DFT-PBEsol gives Pt2Ni2GeSi3 (Pm) an average volume per atom of 14 Å³ per atom.

DFT-PBE predicts that Ag2PdSn (Pm) (-1% biaxial strain in the (001) plane) has an average volume per atom of 18 Å³ per atom.

CHGNet 0.3.0 (machine-learned potential) predicts that tetragonal tungstia (P4/ncc) (+1.5% uniaxial strain along [110]) has an average volume per atom of 15 Å³ per atom. When unstrained WO3 (P4/ncc) is measured, the volume is 13.74 Å³/atom (diffraction).

PET-OMat-S (machine-learned potential) gives monoclinic HfTi₂VO₈ (P2) an average volume per atom of 12 Å³ per atom.

DFT-PBEsol gives trigonal SnSi₂CGe₂ (P3m1) (-2% biaxial strain in the (0001) plane) an average volume per atom of 19 Å³ per atom.

DFT-r2SCAN predicts that monoclinic RuIr₅ (C2/m) (-1.2% uniaxial strain along [001]) has an average volume per atom of 14 Å³ per atom.

DFT-PBE gives monoclinic Ru₂NbVN₄ (Cm) (+1.2% biaxial strain in the (001) plane) an average volume per atom of 10 Å³ per atom.

DFT-PBE predicts that orthorhombic Hf₃SnO₈ (Amm2) has an average volume per atom of 11 Å³ per atom.

r2SCAN+rVV10 predicts that rhombohedral SnGeO₃ (R32) has an average volume per atom of 12 Å³ per atom.

PBE+D3(BJ) predicts that trigonal HfZrSe₄ (P-3m1) (+1% biaxial strain in the (0001) plane) has an average volume per atom of 25 Å³ per atom.

DFT-r2SCAN gives tetragonal Pb₂FeNbO₆ (P4/mmm) (+0.8% biaxial strain in the (001) plane) an average volume per atom of 13 Å³ per atom.

PET-OMat-S (machine-learned potential) predicts that MgSc2S4 (Fd-3m) has an average volume per atom of 22 Å³ per atom. Measurements on MgSc2S4 (Fd-3m) find a volume of 21.43 Å³/atom (diffraction).

DFT-PBEsol predicts that Cd2SSe (P4/mmm) has an average volume per atom of 21 Å³ per atom.

DFT-PBE predicts that ferroelectric orthorhombic zirconium(IV) oxide (+1% biaxial strain in the (001) plane) has an average volume per atom of 12 Å³ per atom. When unstrained ZrO2 (Pca21) is measured, the volume is 11.28 Å³/atom (diffraction).

PET-OMat-S (machine-learned potential) gives trigonal CaCd₂As₂ (P-3m1) an average volume per atom of 25 Å³ per atom. Measurements on it find a volume of 23.99 Å³/atom (diffraction).

DFT-PBE predicts that tetragonal VNbO₄ (P-42₁m) has an average volume per atom of 11 Å³ per atom.